O9 Ti3 V2 in C2/c by r2SCAN+U, Reuss's bound at 300 K -> bulk modulus at 300 K (Reuss average, r2SCAN+U) 211.0 GPa
1T-Li₂NiO₂ by r2SCAN+U, Reuss's bound at 300 K -> bulk modulus at 300 K (Reuss average, r2SCAN+U) 114.9 GPa
Na4 O3 Zn1 in Cc by r2SCAN+U, Reuss's bound at 300 K -> bulk modulus at 300 K (Reuss average, r2SCAN+U) 47.7 GPa
indium manganite in P6₃cm by r2SCAN+U, Reuss's bound at 300 K -> bulk modulus at 300 K (Reuss average, r2SCAN+U) 176.4 GPa
La2 Ni1 O4 in P4₂/ncm by r2SCAN+U, Reuss's bound at 300 K -> bulk modulus at 300 K (Reuss average, r2SCAN+U) 129.1 GPa
As1 Ni1 O3 in P1 by r2SCAN+U, Reuss's bound at 300 K -> bulk modulus at 300 K (Reuss average, r2SCAN+U) 84.9 GPa
zircon-type holmium chromate by r2SCAN+U, Reuss's bound at 300 K -> bulk modulus at 300 K (Reuss average, r2SCAN+U) 139.1 GPa
Cu3 Fe1 Na4 O8 in R3̄m by r2SCAN+U, Reuss's bound at 300 K -> bulk modulus at 300 K (Reuss average, r2SCAN+U) 116.6 GPa
spinel CoCr2O4 in Fd-3m by r2SCAN+U, Reuss's bound at 300 K -> bulk modulus at 300 K (Reuss average, r2SCAN+U) 192.0 GPa; vs expt.: bulk modulus 209 GPa (powder, synchrotron XRD in diamond anvil cell)
MgMnO₃ ilmenite by r2SCAN+U, Reuss's bound at 300 K -> bulk modulus at 300 K (Reuss average, r2SCAN+U) 171.7 GPa
Ba1 Mn2 O4 in Pbcn by r2SCAN+U, Reuss's bound at 300 K -> bulk modulus at 300 K (Reuss average, r2SCAN+U) 82.5 GPa
Cr5 Li4 O16 Ti3 in Cm by r2SCAN+U, Reuss's bound at 300 K -> bulk modulus at 300 K (Reuss average, r2SCAN+U) 153.9 GPa
Ti2VO4 in Cmmm by r2SCAN+U, Reuss's bound at 300 K -> bulk modulus at 300 K (Reuss average, r2SCAN+U) 163.1 GPa
Ga1 Mg1 O12 P3 Ti1 in R3c by r2SCAN+U, Reuss's bound at 300 K -> bulk modulus at 300 K (Reuss average, r2SCAN+U) 137.6 GPa
copper tetraborate in Cmcm by r2SCAN+U, Reuss's bound at 300 K -> bulk modulus at 300 K (Reuss average, r2SCAN+U) 206.7 GPa